In experiments on Ni(NO3)2 (Pa-3), the volume is 10.85 Å³/atom (diffraction). Within r2SCAN+U+rVV10, Ni(NO3)2 [C2/c] is found to have a mean atomic volume of 12.9 A^3/atom.
Within r2SCAN meta-GGA, CsPt2Se3 [R-3m] is found to have a formation energy per atom of -0.79 eV atom⁻¹.
Li4ScHf2N5 (lithium scandium hafnium nitride) [P21/c] was studied in r2SCAN meta-GGA, where its bulk modulus equals 152 GPa.
Rb5Li4CuMg2Zn3TeS9 [Imm2] was studied in DD-r2SCANH with spin-orbit coupling, where its energy by which the lowest direct gap exceeds the band gap with the DD-r2SCANH functional equals 0.00 eV.
Within r2SCAN+D4, FrRaSiPN4 [Cmc21] is found to have a formation energy per atom of -0.98 eV atom⁻¹.
Ca3Nb4O12F2 [C2/c] was studied in HSE06 hybrid DFT, where its calculated band gap equals 5.31 eV.
Within r2SCAN meta-GGA, Ba2RuO6 (barium ruthenium oxide) [Fm-3m] is found to have a formation energy per atom of -1.81 eV atom⁻¹.
As measured, BP (adamantine, F-43m) has a band gap of 2.0 eV (300 K). BP [P63mc] was studied in HSE06 hybrid DFT, where its calculated band gap equals 2.05 eV.
Within r2SCAN meta-GGA, Ta21Se4S3 [Pmm2] is found to have a formation energy per atom of -0.45 eV atom⁻¹.
Ti2SnO6 (titanium tin oxide) [I41/amd] was studied in r2SCAN+rVV10, where its G-modulus equals 55 GPa and its elastic modulus equals 151 GPa.
Within r2SCAN meta-GGA, the Ag8Al6RhHfF32 (101) surface [P-1] (remark: may be polar) is found to have an E_surf of 0.51 J/m².
Within HSE06 with spin-orbit coupling, LiLu2BiO6 (lithium lutetium bismuth oxide) [P21/c] is found to have a difference between the direct and fundamental band gaps (HSE06+SOC) of 0.00 eV and a HSE06 energy gap without minus with spin-orbit interaction of -0.03 eV.
Within DFT (PBEsol), Ti14C13Bi [R3m] is found to have a mean atomic volume of 10.6 A^3/atom.
BaBi2Se4 (barium bismuth selenide) [R-3m] was studied in r2SCAN+rVV10, where its magnetic moment per atom equals 0.00 μB per atom.
Within r2SCAN+rVV10, Rh3Bi4 [C2/m] is found to have a crystal density of 12.31 g/cc, a cohesive energy (E_coh) of 4.13 eV atom⁻¹ and a Fermi-level density of states of 0.47 per eV per atom.
W3ReSi8 (tungsten rhenium silicide) [Cmmm] was studied in r2SCAN meta-GGA, where its formation energy per atom equals -0.29 eV atom⁻¹.